DFT results

## InGaSbP (R3m)
SevenNet-l3i5 (machine-learned potential) results
single-crystal elastic constant C44: 22.02 GPa
polycrystalline Poisson's ratio ν (Hill average): 0.263
longitudinal sound velocity vl (polycrystalline): 3.939 km s⁻¹
transverse acoustic velocity vT in polycrystalline form: 2.235 km s⁻¹
θD from elastic constants: 243.4 K

## ZrPtSb2Br2 (Pm), sheet, 1 layer
r2SCAN+rVV10 results
remark: doubtful: the cells may differ in a second way, such as a distortion that only some of them made, so their differences needn't come from the stated change
vacuum work function: 4.94 eV

## rhombohedral SiTiN2 (R-3m), (11-20) facet, film 8.3 angstroms in thickness
LDA results
electronic DOS in a window of about ±0.2 eV centered on the Fermi energy: 0.404 states/eV per atom

## orthorhombic BaPbZr2O6 (Pmm2)
BLYP results
E_form: -3.18 eV/atom

## Pt (Fm-3m), (001) surface, 17.6 Å film
PBEsol results
vacuum work function: 5.80 eV
measured: Pt (Fm-3m): work function = 5.65 eV (photoelectric effect and contact potential difference)

## orthorhombic ZnBi (Pbca), (001) facet, film 8.3 angstroms in thickness
PET-OMAD-S (machine-learned potential) results
surface energy: 0.17 J/m²

## orthorhombic GeSiO4 (P21212), neutral Si-site vacancy, 24-atom simulation cell
PBE results
calculated maximum bandgap in the neighbourhood of the Fermi energy: 2.686 eV
calculated HOMO-LUMO energy gap ΔEHL: 0.000 eV

## α-WO3 (P4/nmm)
r2SCAN results
lattice parameter a: 5.327 Å
measured: a = 5.25, c = 3.915 Å (α (tetragonal), phase stable 720 to 900 C)